Calculated properties

Within DFT (r2SCAN), a copper dopant on a magnesium site in BaCa<sub>2</sub>Mg (P4/mmm) (1 in 8) is found to have a cell parameter a of 3.977 Å, a lattice constant c of 10.54 Å, an average distance from the impurity site to the 8 nearest atoms of 3.252 Å and a change in cell volume per atom of -1.666 %.

A two-dimensional structure of ordered W<sub>0.8</sub>Mo<sub>0.2</sub>S<sub>1.2</sub>Te<sub>0.8</sub> (Cm) (2 layers) was studied in HSE06+D3(BJ), where its computed lowest direct bandgap equals 1.315 eV and its hole eff. mass (directional harmonic avg.) equals 1.941 m₀.

Within DFT (LDA), the (100) surface plane of YNiZnSi<sub>2</sub> (I-4m2) (7.8 Å film) (remark: doubtful: it includes the strain energy of another functional's geometry) is found to have an E<sub>surf</sub> of 2.03 J/m^2.

Within hybrid DFT (HSE06), a (001) slab of lithium ytterbium oxide (LiYbO<sub>2</sub>) (about 7 Å thick, with Fe for the outermost Yb) is found to have an E<sub>vac</sub> − E<sub>VBM</sub> of 5.84 eV.

Within TM, ZrSnSe<sub>4</sub> (C2/m) is found to have a mean density of states in a window of roughly ±0.2 eV centred on E<sub>F</sub> of 0.217 states/eV per atom.

The (100) surface of CaPdAuGa2 (P4/nmm) (4.2 Å film) was studied in hybrid DFT (HSE06) (remark: doubtful: it includes the strain energy of another functional's geometry), where its E<sub>surf</sub> equals 0.91 J/m^2.

A chlorine dopant on a sulfur site (3-fold site) in a sheet of zirconium trisulfide (ZrS<sub>3</sub>) (4.17% Cl) was studied in DFT (PBEsol) (remark: doubtful), where its E<sub>vac</sub> − E<sub>F</sub> equals 5.66 eV.

Within BEEF-vdW, a nickel dopant on a cobalt site (next to 5 Hf and 2 Zr) in ordered Hf<sub>1.5</sub>Zr<sub>0.5</sub>Co (Pmc2<sub>1</sub>) (1 in 8) is found to have a substitution energy E<sub>sub</sub> of -0.08 eV.

Within DFT (PBEsol), VCr<sub>8</sub> (I4/mmm) is found to have a formation enthalpy of -0.04 eV per atom.

Within HISS+SOC, cadmium silicon phosphide (CdSiP<sub>2</sub>) (I-42d) is found to have a computed lowest direct bandgap of 2.278 eV. When it is measured, the smallest direct gap is 2.65 eV (298 K).

Within r2SCAN+D3(BJ)-ATM+SOC, a sheet of In4S3Se3 (Pm) (1 layer) (remark: doubtful: it includes the strain energy of another functional's geometry) is found to have a formation enthalpy of -0.66 eV per atom.

A neutral scandium-on-cobalt antisite defect in Sc<sub>3</sub>CoZn<sub>2</sub> (P4/mmm) (24-atom cell, from the pure elements) was studied in BEEF-vdW (remark: doubtful: it includes the strain energy of another functional's geometry), where its formation enthalpy equals 2.09 eV.

Within DFT (PBEsol), a neutral In-on-Sc antisite in Sc2In3GaN6 (C2/m) (36-atom cell, from the pure elements) is found to have a formation enthalpy of 4.21 eV.

Li<sub>3</sub>Ce<sub>2</sub>C<sub>4</sub>O<sub>12</sub>F (P6<sub>3</sub>/mmc) was studied in PBEsol+SOC, where its mean density of states in a window of roughly ±0.4 eV centred on E<sub>F</sub> equals 0.723 states/eV per atom, its maximum spin magnetic moment on a single atom equals 0.892 μ_B and its largest absolute orbital contribution to an atom's magnetic moment equals 1.046 μ_B.

Within HISS+SOC, the (100) surface plane of SrMgPd<sub>2</sub>Ga (I-4m2) (4.2 Å film) (remark: doubtful) is found to have a mean density of states in a window of roughly ±0.2 eV centred on E<sub>F</sub> of 0.387 states/eV per atom.

Within DFT (r2SCAN), CuGaTi<sub>2</sub>O<sub>6</sub> (R3) is found to have a cell parameter a of 5.071 Å and a lattice constant c of 13.71 Å.

A neutral native phosphorus interstitial in In<sub>3</sub>PAsSb (P-4m2) (24-atom cell) was studied in r2SCAN+rVV10, where its computed highest occupied to lowest unoccupied eigenvalue gap equals 0.000 eV.

Within B3LYP, Ba<sub>2</sub>BiTaO<sub>6</sub> (R-3) is found to have a computed largest energy gap near the Fermi level of 3.996 eV and a computed highest occupied to lowest unoccupied eigenvalue gap of 3.996 eV. Experimentally, Ba2BiTaO6 (R-3) has a band gap of 3.2 eV (film, 40 nm, optical absorption).

FrLiMgTe2 (I-4m2) was studied in hybrid DFT (HSE06), where its cell parameter a equals 4.667 Å, its lattice constant c equals 15.99 Å, its crystal density equals 4.859 g/cm^3, its average nearest-neighbour interatomic distance equals 3.073 Å and its closest atom–atom distance equals 2.818 Å.

Within optB88-vdW, a cadmium dopant on a zinc site (site 2 of 3) in ScHf<sub>2</sub>Zn<sub>9</sub> (C2/m) (1 in 27) is found to have a mean density of states in a window of roughly ±0.4 eV centred on E<sub>F</sub> of 0.641 states/eV per atom.

A neutral C vacancy in TaC (P63/mmc) (36-atom cell, Ta-rich) was studied in DFT (PBEsol), where its formation enthalpy equals 1.28 eV.

Within PBEsol+DMFT, a hafnium dopant on a titanium site (next to 1 C and 5 O) in Ti<sub>4</sub>CO<sub>5</sub> (P-1) (1 in 12) is found to have a largest screened d-shell local moment in the paramagnetic phase of 0.141 μ_B and a largest instantaneous d-electron local moment of 1.404 μ_B.

An oxygen dopant on a nitrogen site (site 2 of 3) in Ti<sub>7</sub>C<sub>2</sub>N<sub>5</sub> (R-3m) (20% O) was studied in MS-B86bl, where its mean density of states in a window of roughly ±0.4 eV centred on E<sub>F</sub> equals 0.419 states/eV per atom.

Within GW (G0W0 from r2SCAN), a selenium dopant on a chlorine site (site 1 of 3) in CsCaMnCl<sub>6</sub> (C2) (1 in 18) is found to have a computed highest occupied to lowest unoccupied eigenvalue gap of 1.711 eV.

Within DFT (PBEsol), the (311) surface plane of fluorite-type PtSn<sub>2</sub> (Fm-3m) (3.9 Å film) is found to have a computed band-gap energy of 0.00 eV.

Within HISS, an antimony dopant on a calcium site in CaCu<sub>2</sub>O<sub>3</sub> (Pmmn) (1 in 8) is found to have a mean density of states in a window of roughly ±0.4 eV centred on E<sub>F</sub> of 0.179 states/eV per atom.

CaYAgS<sub>3</sub> (P2<sub>1</sub>/m) was studied in hybrid DFT (HSE06), where its computed band-gap energy equals 1.96 eV.

A gold dopant on a hafnium site (13-fold site) in Hf<sub>3</sub>Te<sub>2</sub> (I4/mmm) (1 in 15) was studied in r2SCAN+rVV10, where its cell parameter a equals 3.690 Å, its lattice constant c equals 18.26 Å, its average distance from the impurity site to the 13 nearest atoms equals 3.276 Å and its change in cell volume per atom equals 0.472 %.

Within DFT (PBEsol), the (010) surface of Cu2HgGeSSe3 (Cm) (8.0 Å film) is found to have an E<sub>vac</sub> − E<sub>VBM</sub> of 5.42 eV.

The (100) surface plane of MgCd<sub>2</sub>O<sub>3</sub> (Cmc2<sub>1</sub>) (5.3 Å film) was studied in DFT (r2SCAN), where its E<sub>vac</sub> − E<sub>VBM</sub> equals 5.69 eV.

Within r2SCAN+rVV10, a gallium dopant on an antimony site in NbSiSb (P4/nmm) (1 in 8) (remark: doubtful: it includes the strain energy of another functional's geometry) is found to have a substitution energy E<sub>sub</sub> of 0.15 eV.

A copper dopant on a tantalum site in tantalum diboride (TaB<sub>2</sub>) (P-3m1) (1 in 18) was studied in r2SCAN+SOC, where its substitution energy E<sub>sub</sub> equals 1.95 eV.